Simulation summary

Calculations on substitutional Li on the Zn site (Li_Zn) in ordered Mg0.5Zn0.5O in #31 (sublattice concentration 1/8) with PBE yield a lattice constant a of 3.281 Å, a lattice constant b of 5.678 Å, a lattice constant c of 5.227 Å, a mean distance from the doped site to its 4 nearest neighbours of 2.015 Å and a change in volume per atom of -0.860 %. With PBEsol, we obtain for a neutral Sn-on-S antisite in Ta3SnS6 in P63/mcm (40-atom cell) a density of states within about 0.4 eV of the Fermi level of 0.321 states/eV per atom. Calculations on an isolated sheet of HfZrSe2Te2 in #6 (layer count 2) with PBE+D3(BJ) yield a cleavage energy of 0.49 J/m². Calculations on the neutral Ga vacancy (V_Ga) (site 2 of 2) in gamma-gallium(II) selenide in #160 (biaxially strained by -1.5% in the (0001) plane, supercell of 28 atoms, selenium-rich) with LDA (remark: doubtful: it includes the strain energy of another functional's geometry) yield a formation energy of 1.35 eV. Calculations on the neutral Si vacancy (V_Si) (site 8 of 9) in ordered Sn0.1Si0.9 in #8 (cell size N_atoms = 30) with r2SCAN (remark: doubtful: the moment doesn't fit the electron count, so bands are partly filled on this k-mesh) yield a net spin moment of the cell of 0.667 μB and a largest spin moment on one atom of 0.167 μB. With PBEsol+D3, we obtain for substitutional Ag on the Si site (Ag_Si) in stishovite (silicon dioxide) (sublattice concentration 1/8) (remark: doubtful: it includes the strain energy of another functional's geometry) a substitution energy of 10.97 eV. With PBEsol, we obtain for the (110) surface of thortveitite-type Mg2As2O7 in C2/m (10.2 Å film) an electron affinity of 4.19 eV. Experimentally, NiSi (Pnma) has a work function of 4.82 eV. With PBE, we obtain for a (001) slab of MnP-type nickel monosilicide in #62 (t_film = 11.0 Å) a work function of 4.41 eV. Calculations on an isolated sheet of HfSeTe in #156 (layer count 3) with PBE+D3(BJ) (remark: doubtful) yield a work function of 4.84 eV. Calculations on TaWS2Se2 in Pm with PBE+D3(BJ) yield a density of states within about 0.2 eV of the Fermi level of 0.458 states/eV per atom. Experiment gives the (111) surface of TiPt3 (Pm-3m) a work function of 5.02 eV (single crystal, (111) face, ultraviolet photoelectron spectroscopy). Calculations on a (111) slab of Cu3Au-type TiPt3 (t_film = 13.5 Å) with rev-vdW-DF2 yield a work function of 5.48 eV. Calculations on a (11-20) slab of titanium mononitride in #187 (t_film = 7.2 Å) with PBEsol yield a surface energy of 2.56 J/m². Calculations on AuCuIn2 in #164 with PBE yield a density of states within about 0.4 eV of the Fermi level of 0.411 states/eV per atom. Calculations on CuGaI3Br in #8 with PBE+D3(BJ) yield a density of 5.582 g/cm³, a mean distance to the nearest neighbour of 2.670 Å, a lattice constant a of 13.17 Å, a lattice constant b of 3.919 Å, a lattice constant c of 6.959 Å and a β of the conventional cell of 100.3 °. With rev-vdW-DF2, we obtain for a (001) slab of ordered Si0.5Ge0.5 in #62 (H-terminated 3.4 Å slab) an ionization energy of 4.96 eV. Calculations on an isolated sheet of In5GaTe6 with HSE03 yield a calculated band gap of 1.94 eV.